First-principles data

| Compound | Symmetry | System | Functional | Volume [Å³ per atom] | lab value |
|---|---|---|---|---|---|
| A15 V3Si | Pm-3n | -1% biaxial strain in the (111) plane | AM05 | 12 | unstrained V3Si (Pm-3n): volume = 13.03 Å³/atom (diffraction) |